First-principles data

## Ga3Co4Fe (R-3m), -2% equibiaxial strain in (0001)
MACE-MPA-0 (machine-learned potential) results
energy relative to the unstrained cell: 12.57 meV/atom
mean in-plane stress, positive in tension: -8.741 GPa

## Pd6TaSc (Cmmm)
optPBE-vdW results
remark: doubtful: it includes the strain energy of another functional's geometry
energy relative to the P4/mmm order: 0.621 meV/atom

## Ba2PtCuZn6 (Fm-3m)
AM05 results
remark: doubtful: it includes the strain energy of another functional's geometry
formation energy: -0.20 eV/atom

## Ga8Te5Se3 (Pm), Pm order with 47% unlike pairs
HSE06+D3 results
energy relative to the Pm order with 36% unlike pairs: -6.171 meV/atom

## AlSnAu2Y (P4/nmm)
MS-B86bl results
remark: doubtful
density of states within about 0.2 eV of the Fermi level: 0.275 states/eV per atom

## yttrium heptatantalate (P-6c2), +0.5% equibiaxial strain in (0001)
PBEsol results
lowest optical phonon at the zone centre (negative if imaginary): 40.50 cm⁻¹
mean electronic relative permittivity: 5.557
long-wavelength refractive index (mean over directions): 2.357
birefringence (extraordinary less ordinary index): 0.071

## spinel Cr2CuTe4, tetrahedral magnetic structure
PBEsol results
mean distance to the nearest neighbour: 2.560 Å

## In2Ag3 (P-3m1)
MS0 results
volume: 20.7 Å³/atom

## GaPt2Hg2 (Immm)
r2SCAN results
density: 15.10 g/cm³
mean distance to the nearest neighbour: 2.651 Å
lattice constant a: 3.991 Å
lattice constant b: 5.590 Å
lattice constant c: 8.490 Å
mean distance from the Hg site to its 15 nearest neighbours: 3.213 Å

## Hf7Pb2O16 (R-3), applied [1-100]–[0001] shear of +3.6%
r2SCAN results
electron effective mass: 0.76 m_e

## Sn2SiGe2 (R3m), +2.4% equibiaxial strain in (0001)
HSE06 results
remark: doubtful
calculated band gap: 0.34 eV

## lithium cyanide (Pnma), applied [001]–[010] shear of +2.4%
r2SCAN results
electron effective mass: 1.08 m_e

## Zn2PdLiTi8 (I4/mmm)
PET-OMAD-S (machine-learned potential) results
remark: without LO-TO splitting
highest zone-center phonon: 429 cm-1

## CaYPd2Sn2 (P-3m1)
PET-MAD-S 1.6 (machine-learned potential) results
lowest optical phonon at the zone centre (negative if imaginary): 12.34 cm⁻¹

## Ba2GaNbO6 (Fm-3m)
DD-RSH-CAM results
calculated smallest direct gap: 5.930 eV

## Ag2SiS3 (P21/c), +1% uniaxial strain parallel to [010]
r2SCAN results
lattice constant a: 6.603 Å
lattice constant b: 6.715 Å
lattice constant c: 13.19 Å
density: 4.381 g/cm³
mean distance to the nearest neighbour: 2.261 Å
shortest distance from Si to its first shell of neighbours: 2.092 Å
experiment: unstrained Ag2SiS3 (monoclinic, P21/c): density = 4.3988 g/cm³ (calculated from X-ray cell)

## Cd5BeS6 (P3m1)
PBEsol results
calculated band gap: 1.23 eV

## Ta5TiGe3 (R3), -0.8% equibiaxial strain in (0001)
PBEsol results
calculated band gap: 0.00 eV

## Ga5NAs4 (Imm2)
PET-OMat-S (machine-learned potential) results
shear modulus (Hill average): 42.00 GPa
Young's modulus (Hill average): 104.5 GPa
Poisson's ratio (Hill average): 0.244
Vickers hardness (empirical estimate): 6.342 GPa
longitudinal speed of sound in a polycrystal: 4.853 km/s
transverse speed of sound in a polycrystal: 2.824 km/s

## AuPd6Pt (P4/mmm)
PET-OMat-S (machine-learned potential) results
elastic constant C44: 61.73 GPa
Poisson's ratio (Hill average): 0.401

## C18H8N4O2 (C2/m), -1% uniaxial strain parallel to [100]
SevenNet-0+D3(BJ) (machine-learned potential) results
volume: 9.4 Å³/atom
experiment: unstrained C18H8N4O2 (C2/m): volume = 10.04 Å³/atom (296 K, diffraction)

## Fe2MgB2 (I4/mmm)
SevenNet-l3i5 (machine-learned potential) results
formation energy: -0.17 eV/atom

## K3AlF6 (Fm-3m), started as Immm
PBEsol results
energy relative to the Fm-3m structure: 0.01 meV/atom

## Al8Cu3NiRu4 (Amm2)
r2SCAN results
lattice constant a: 3.002 Å
lattice constant b: 5.844 Å
lattice constant c: 23.68 Å
density: 6.950 g/cm³
mean distance to the nearest neighbour: 2.538 Å

## Sn2Mn2Lu (I4/mmm)
HSE06 results
remark: not the ground state
formation energy: -0.22 eV/atom

## Cu4Pt3 (R3m), +3% (10-10) biaxial strain, out-of-plane dimension fixed
PBEsol results
calculated band gap: 0.00 eV

## V2CdS6 (C2/m), fixed MnV2S6 cell
HSE06+D3(BJ) results
calculated band gap: 0.00 eV

## InNaSbH (P63mc), fixed NaInAsH cell
TPSSh results
calculated smallest direct gap: 2.196 eV

## W3TaS4Se4 (Imm2)
GFN1-xTB (tight binding) results
density of states within about 0.4 eV of the Fermi level: 0.353 states/eV per atom

## GaAl2B2As5 (R3m)
N12 results
formation energy: -0.01 eV/atom

## AlMgCuSe3 (Cm)
SG4 results
lowest optical phonon at the zone centre (negative if imaginary): 48.99 cm⁻¹

## UPtIn (P-62m), +1.5% biaxial strain in the (10-10) plane
PBEsol results
lattice constant c: 4.190 Å
density: 14.31 g/cm³
mean distance to the nearest neighbour: 2.838 Å
shortest distance from U to its first shell of neighbours: 2.991 Å
longest distance from U to its first shell of neighbours: 3.395 Å
strain normal to the (10-10) plane: -1.754 %
experiment: unstrained UPtIn (Fe2P type, P-62m): c = 4.055 Å